Computed values

Compound  Symmetry  Functional  Volume per atom [Å3/atom]  observed
pyrochlore-type lanthanum zirconium oxide  -  r2SCAN+D3  14.3  volume 14.26 Å³/atom (diffraction)
Ba8Sn4S15  Pca21  HSE06+D3  27.5  -